DFT results

ScYS3 [Pnma] by evGW0 from r2SCAN → smallest direct gap from eigenvalue self-consistent GW0 3.74 eV
Li2GeO3 [C2/c] by evGW0 from r2SCAN → smallest direct gap from eigenvalue self-consistent GW0 8.13 eV [experimental value: Li2GeO3 (Cmc21): optical gap 6.0 eV]
SnGeO3 [R-3] by evGW0 from r2SCAN → smallest direct gap from eigenvalue self-consistent GW0 5.15 eV
Sc2TeO6 [P321] by evGW0 from r2SCAN → smallest direct gap from eigenvalue self-consistent GW0 6.27 eV